Calculated properties

- CrO2 (Pbcn): r2SCAN+U net spin moment 0.67 Bohr magnetons per atom [lab value: CrO2 (tetragonal, P42/mnm): saturation moment per atom = 0.667 μB (low temperature)]
- iron pernitride (Pnnm): r2SCAN spin polarisation of the current along its most favourable direction 0.0 %, maximum altermagnetic spin splitting 0.00 eV, mean altermagnetic spin-splitting energy ⟨ΔE⟩ 0.000 eV, altermagnetic (AM) stabilisation energy ΔE = min(E$_{non}$-AM) − min(E$_{AM}$) -35.5 meV per magnetic atom
- LuCo5Pt4 (I4/mmm): r2SCAN (remark: the magnetic order is undecided) net spin moment 1.04 Bohr magnetons per atom
- lithium nitridoferrate(III) (Ibam): PBEsol net spin moment 0.00 Bohr magnetons per atom
- Cs$_2$S$_3$TeZn$_3$ (P2$_1$/c): HSEsol calculated band gap E$_g$ 3.53 eV
- TiAsSe (C2/m): r2SCAN+rVV10 calculated band gap E$_g$ 0.00 eV
- Be7O6F2 (Cm): r2SCAN net spin moment 0.00 Bohr magnetons per atom
- barium fluorogermanate (R-3m): HSE06 calculated band gap E$_g$ 8.51 eV
- La$_2$MgTm (Fm-3m): PBE formation energy 0.00 eV/atom
- MgO$_6$W$_2$ (P4$_2$/mnm): r2SCAN calculated band gap E$_g$ 1.30 eV
- P$_2$Pt$_5$ (C2/c), spin polarization neglected: PBE formation energy -0.24 eV/atom
- Br$_6$CeCs$_2$Na (Fm-3m): r2SCAN formation energy -2.10 eV/atom
- SrP (P-62m): PBE atomic volume 28.6 Å3/atom [lab value: volume = 28.14 Å³/atom (diffraction)]
- FeB2O3F2 (Cmc21): r2SCAN+U atomic volume 10.1 Å3/atom
- potassium hexahydroxostannate (R-3): PBE atomic volume 11.1 Å3/atom [lab value: volume = 10.55 Å³/atom (diffraction)]
- ClF$_2$IPb$_2$ (P4mm): r2SCANh atomic volume 23.6 Å3/atom
- Ba$_2$F$_6$Mn (I4/mmm): r2SCAN+U volumetric mass density 5.19 g/cc, energy relative to competing phases 23 meV atom⁻¹
- melilite-type Ba$_2$CoGe$_2$O$_7$: r2SCAN calculated band gap E$_g$ 1.76 eV
- FeZn$_3$ (I4/mmm): r2SCAN maximum atomic magnetic moment μ$_{max}$ 2.65 Bohr magnetons, net magnetization 0.00 T, absolute DOS spin polarization at E$_F$ 0.0 %, magnetic energy difference ΔE = E$_{other}$ − E$_{FM}$ (lowest-energy other order) -149.6 meV per magnetic atom
- K2Cr3SbO8 (P-1): HSE06 decrease in HSE06 E$_g$ on switching to the FM configuration 0.42 eV, E$_g$ (HSE06, FM) 3.84 eV
- hafnium oxysulfide (P4/nmm): r2SCAN calculated band gap E$_g$ 1.51 eV
- CCdFO$_3$Rb (P-6m2): r2SCAN formation energy -1.89 eV/atom
- MnTcO3 (R32): r2SCAN+U maximum atomic magnetic moment μ$_{max}$ 4.09 Bohr magnetons, net magnetization 0.00 T, magnetic energy difference ΔE = E$_{other}$ − E$_{FM}$ (lowest-energy other order) -187 meV per magnetic atom
- AuC$_2$KN$_2$ (R-3m): r2SCAN atomic volume 20.1 Å3/atom [lab value: AuC2KN2 (R-3): volume = 22.41 Å³/atom (diffraction)]